* monoclinic Ba₂TiOF₆ [Cc, #9]: PBEsol V/N 15.1 Å^3/atom [lab value: volume = 15.49 Å³/atom (diffraction)]
* trigonal SrAlGeH [P3m1, #156]: HSE06 V/N 19.4 Å^3/atom
* orthorhombic actinium copper cadmium selenide AcCuCdSe₃ [Cmcm, #63]: r2SCAN V/N 23.9 Å^3/atom
* triclinic iron indium gallium selenide FeIn₂GaSe₄ [P1, #1]: r²SCAN+rVV10 V/N 25.9 Å^3/atom
* M'-LuTaO₄ [P2/c, #13], NM calculation: r2SCAN V/N 11.9 Å^3/atom [lab value: LuTaO4 (P2/c): volume = 11.92 Å³/atom (diffraction)]
* rhombohedral mercury bromide HgBr₂ [R-3m, #166]: r²SCAN+D4 V/N 30.1 Å^3/atom [lab value: HgBr2 (Cmc21): volume = 32.73 Å³/atom (diffraction)]
* cinnabar-type HgO [P3₁21, #152]: optB86b-vdW V/N 16.8 Å^3/atom [lab value: HgO (Imm2): volume = 16.13 Å³/atom (diffraction)]
* tetragonal strontium yttrium arsenide Sr₂Y₅As₅ [I4/mmm, #139]: r²SCAN+rVV10 V/N 29.3 Å^3/atom
* cubic YOs₂ intermetallic [Fd-3m, #227]: r2SCAN V/N 17.9 Å^3/atom
* rhombohedral Nb₃Mo₃Al₂ intermetallic [R32, #155]: r²SCAN+rVV10 V/N 16.1 Å^3/atom
* BaPdTlBi [Cmcm]: r²SCAN+rVV10 V/N 30.1 Å^3/atom
* tetragonal Li₂HgGeTe₄ [I-4, #82]: r²SCAN+rVV10 V/N 31.0 Å^3/atom